Computed values

According to PBEsol, ordered Hf₀.₁₂₅Ti₀.₈₇₅Si₀.₈₇₅Ge₀.₁₂₅ in Pm ((001) biaxial strain, ε = +4.5%) has a volume per atom of 15.9 Å³/atom.
At the PBE+D3(BJ) level, In3GaSe2S2 in P3m1 (-3% biaxial strain in the (0001) plane) shows a volume per atom of 25.5 Å³/atom.
At the PET-OMat-S (machine-learned potential) level, BaSrTiPbO₆ in Pmm2 ((001) biaxial strain, ε = +0.8%) shows an energy relative to the unstrained structure of 1.342 meV atom⁻¹ and an average in-plane normal stress (+ tensile, − compressive) of 1.765 GPa.
At the HSE06@PBE level, trigonal antimony(III) iodide shows a calculated E_gap of 2.56 eV. In the lab, it shows a band gap of 2.1 eV (single crystal, 295 K, optical absorption).
At the r2SCAN level, NbWC₂ in Pmm2 shows a ρ of 11.35 g/cm3, an average nearest-neighbour interatomic distance of 2.212 Å, a lattice constant a of 2.854 Å, a lattice parameter b of 2.979 Å, a cell parameter along the c axis of 5.173 Å and an average distance from the Nb site to its 6 nearest neighbors of 2.264 Å.
According to HSE06@PBE, LiSbTe₂ in R3̄m ((0001) biaxial strain, ε = -2%) has a calculated minimum direct energy gap of 1.246 eV.
According to PET-OMAD-S (machine-learned potential), Te (tellurium) in Pm3̄m (initial structure: R3̄m) (remark: doubtful: it includes the strain energy of another functional's geometry) has an E − E(C2/m) of 0.41 meV atom⁻¹.
According to Stillinger-Weber (force field), ordered Cd₀.₅Hg₀.₅Se in P3m1 ((112̄0) biaxial strain, ε = -1.5%) has a lowest q = 0 optical phonon frequency ν_opt (minus sign if imaginary) of 58.58 1/cm.
According to PBE, Hf₃Co₃GeSi₂ in P6̄2m has a ρ of 10.47 g/cm3, an average nearest-neighbour interatomic distance of 2.520 Å, a lattice constant a of 6.306 Å, a cell parameter along the c axis of 3.872 Å and an average distance from the Hf site to its 7 nearest neighbors of 2.729 Å.
According to revPBE, HgPbSSe in R3m (remark: doubtful: the gap is so narrow that the bands may be inverted) has a CBM effective mass of 0.19 m₀.
According to PBE+D3(BJ), a sheet of SnGeO4 (remark: without LO-TO splitting) has a top zone-centre optical mode of 582 1/cm.
At the PBE level, NaCaLaBr6 in P312 shows a lowest q = 0 optical phonon frequency ν_opt (minus sign if imaginary) of 33.96 1/cm.
At the PBE level, Mn₃TeO₆ (trimanganese tellurate) in R3̄ ((0001) biaxial strain, ε = +2%) (remark: not the ground state) shows a calculated E_gap of 0.00 eV. When Mn3TeO6 (R-3) is measured, the optical gap is 2.6 eV (from a plot for an indirect gap, at room temperature, by diffuse reflectance, on a powder).
According to SevenNet-l3i5 (machine-learned potential), TiMoCN in P3m1 (+1% uniaxial strain along [0001], other dimensions held) has an energy relative to the unstrained structure of 2.074 meV atom⁻¹ and a uniaxial stress (tension positive) of 6.295 GPa.
At the PBEsol level, a two-dimensional crystal of Sb₃GaSe₄Te₂ (strained -0.5% along both in-plane axes) (remark: doubtful: the k-points may have missed a band edge, or a crossing of bands) shows an IP of 5.09 eV.
According to PBE, ordered GaSb₀.₂₅As₀.₇₅ in P4̄3m has a volume per atom of 25.5 Å³/atom.
At the rVV10 level, SrSnSe₂Te in R3m shows an E_f of -0.78 eV per atom.
According to PBE, Ge₂Si in Imm2 has an E_f of 0.02 eV per atom.
According to PBEsol, W₃Mn₃Pt₂ in P6̄m2 has a ρ of 16.73 g/cm3, an average nearest-neighbour interatomic distance of 2.587 Å, a lattice constant a of 5.471 Å, a cell parameter along the c axis of 4.237 Å and an average distance from the W site to its 12 nearest neighbors of 2.677 Å.
At the r2SCAN level, ordered CdS₀.₇₅Se₀.₂₅ in C2/m shows an average distance from the Cd site to its 6 nearest neighbors of 2.762 Å.
According to PBE, alpha-trigermanium tetranitride ((0001) biaxial strain, ε = -0.8%) (remark: doubtful) has a hole eff. mass (directional harmonic avg.) of 1.450 m₀ and an energy relative to the unstrained structure of 1.876 meV atom⁻¹.
According to PBE+D3(BJ), HfVSe₄ in P3̄m1 has a net magnetization of 0.18 μB/atom.
According to PBE, GaAlPSb in Pmm2 has a lowest q = 0 optical phonon frequency ν_opt (minus sign if imaginary) of 91.84 1/cm.
According to PET-OMat-S (machine-learned potential), PdCuCoSn in P3m1 (remark: without LO-TO splitting) has a top zone-centre optical mode of 269 1/cm.